DFT results

Formula  Symmetry  Method  Remark  Longitudinal sound speed [km/s]  Transverse sound speed cT [km/s]  ΘD [K]  experimental value
marcasite-type ruthenium diantimonide  -  revPBE+D3  -  5.20  3.06  363  Debye temperature = 359 K (single crystal, calorimetric, specific heat)
KI  Fm-3m  r2SCAN+D4  -  2.66  1.48  133  longitudinal speed of sound = 2.623 km/s, transverse speed of sound = 1.375 km/s (rock salt, single crystal, 300 K, Hill average of single-crystal constants, ultrasonic pulse), Debye temperature = 125.4 K (rock salt, from elastic constants)
LuNi₂B₂C (lutetium nickel borocarbide)  I4/mmm  vdW-DF2  -  5.56  2.84  419  Debye temperature = 409 K (single crystal, 77 K, from elastic constants, from ultrasonic single-crystal elastic constants)
Y₃Ga₅O₁₂ (yttrium gallium garnet)  Ia-3d  optB86b-vdW  -  6.95  3.82  557  Debye temperature = 584.5 K (garnet)
cubic triniobium tin  -  DFT (PBEsol)  -  5.00  2.00  257  Debye temperature = 234 K (A15)
InSb (indium(III) antimonide)  -  BLYP  -  3.26  1.90  183  longitudinal speed of sound = 3.66 km/s (298 K), transverse speed of sound = 1.91 km/s (293 K), Debye temperature = 203 K (referred to 0 K)
PbSe₂Ta  P-6m2  LAK  -  3.22  1.69  178  Debye temperature = 145 K (single crystal, calorimetric, low-temperature heat capacity)
Na (sodium)  Im-3m  optB86b-vdW  -  3.29  1.57  144  longitudinal speed of sound = 3.305 km/s, transverse speed of sound = 1620 m/s, Debye temperature = 159 K (calorimetric, specific heat)
rock-salt ZrC  Fm-3m  vdW-DF2  -  7.97  4.86  667  longitudinal speed of sound = 8.24 km/s (298 K), Debye temperature = 699 K (experimental value quoted from Chang)
B₄C (boron carbide)  Cm  rVV10  -  14.2  8.99  1513  B4C (R-3m): longitudinal speed of sound = 13.7 km/s (ceramic), transverse speed of sound = 8.74 km/s (ceramic, density 2.51 g/cm3), Debye temperature = 1370 K (calorimetric)
cobalt triantimonide skutterudite  -  AM05  -  4.82  2.86  332  longitudinal speed of sound = 4623 m/s, transverse speed of sound = 2.8 km/s (skutterudite, 298 K, 95% dense), Debye temperature = 307 K (skutterudite)
HfRh3  Pm-3m  r2SCAN+rVV10  -  5.57  3.10  415  Debye temperature = 400 K (calorimetric, annealed 3 h at 1700 C)
Fe₂O₄Yb  R-3m  r2SCAN+rVV10  -  5.80  2.79  406  -
PtTe  R-3m  rev-vdW-DF2  -  2.98  1.54  175  -
zinc-blende aluminium phosphide  -  vdW-DF2  -  7.98  4.74  557  Debye temperature = 687 K (300 K)
cubic cadmium(II) fluoride  -  r2SCAN+D3  -  5.03  2.34  330  longitudinal speed of sound = 4.829 km/s (fluorite, 295 K, Hill average of single-crystal constants, ultrasonic pulse), transverse speed of sound = 2.274 km/s (fluorite, 295 K, Hill average of single-crystal constants, ultrasonic pulse), Debye temperature = 321.9 K (fluorite, 295 K, from elastic constants, Hill average of single-crystal constants, ultrasonic pulse)
C15 V₂Zr  -  rev-vdW-DF2  -  4.96  1.35  180  Debye temperature = 219 K (Laves phase, calorimetric)
In₄Se₃ (tetraindium triselenide)  Pnnm  vdW-DF3-opt2  -  3.03  1.68  182  longitudinal speed of sound = 3.15 km/s (polycrystal, ultrasonic measurement), transverse speed of sound = 1.81 km/s (polycrystal, ultrasonic measurement), Debye temperature = 198 K (from elastic constants, ultrasonic pulse-echo)
Ni (nickel)  -  optB88-vdW  -  6.01  3.20  476  longitudinal speed of sound = 5.79 km/s, transverse speed of sound = 3 km/s (isotropic), Debye temperature = 450 K (low-temperature value)
B1 lead(II) telluride  -  DFT (PBEsol)  -  3.13  1.81  175  longitudinal speed of sound = 2910 m/s (300 K, ultrasonic pulse-echo), transverse speed of sound = 1559 m/s, Debye temperature = 168 K (rocksalt, single crystal, calorimetric, thermal relaxation calorimetry)
cubic CoSe2  Pa-3  BLYP  -  4.48  2.60  326  Debye temperature = 345 K (calorimetric, low-temperature specific heat)
antifluorite magnesium germanide  -  LAK  -  6.29  4.05  475  Debye temperature = 488 K (calorimetric, specific heat)
Yb  Fm-3m  LAK  -  2.15  1.14  98.6  Yb (fcc, Fm-3m): longitudinal speed of sound = 1820 m/s; Yb (phase not stated): Debye temperature = 120 K (low temperature limit)
BaMn2P2  I4/mmm  MS2  -  4.62  2.76  330  Debye temperature = 348 K (ThCr2Si2-type tetragonal, single crystal, calorimetric, low-temperature heat capacity)
La₃Se₄  I-43d  rVV10  -  3.91  1.91  211  Debye temperature = 201 K (calorimetric, low-temperature heat capacity)
paraelectric CDP  -  vdW-DF-cx  -  3.38  1.83  238  -
hcp zinc  -  SCAN  -  4.30  2.47  320  longitudinal speed of sound = 4.29 km/s (polycrystal, textured drawn bar, 15 deg from bar axis, ultrasonic), transverse speed of sound = 2450 m/s, Debye temperature = 327 K (compiled low-temperature limit)
Mn5Si3-type Si₃Zr₅  P6₃/mcm  DFT (PBE)  -  6.42  3.78  465  Debye temperature = 434 K (calorimetric, low-temperature specific heat)
Ca₃LiO₆Os  R-3c  AM05  -  5.95  3.36  486  -
B2 cesium bromide  -  r2SCAN meta-GGA  -  2.52  1.45  140  longitudinal speed of sound = 2.478 km/s (CsCl type, single crystal, 298 K, Hill average of single-crystal constants, ultrasonic pulse), transverse speed of sound = 1.393 km/s (CsCl structure, polycrystal, derived from elastic constants and density, VRH average), Debye temperature = 136 K (from elastic constants)
Ni₃S₂ (trinickel disulfide)  R32  PBE+D3  D3 may have made this false  5.93  3.10  437  -
Y3Fe5O12  Ia-3d  DFT (PBE)  -  6.75  3.58  520  longitudinal speed of sound = 7.193 km/s (garnet, cubic, 293 K, Hill average of single-crystal constants, ultrasonic pulse), transverse speed of sound = 3.886 km/s (garnet, 293 K, Hill average of single-crystal elastic constants, ultrasonic pulse), Debye temperature = 560 K (from elastic constants)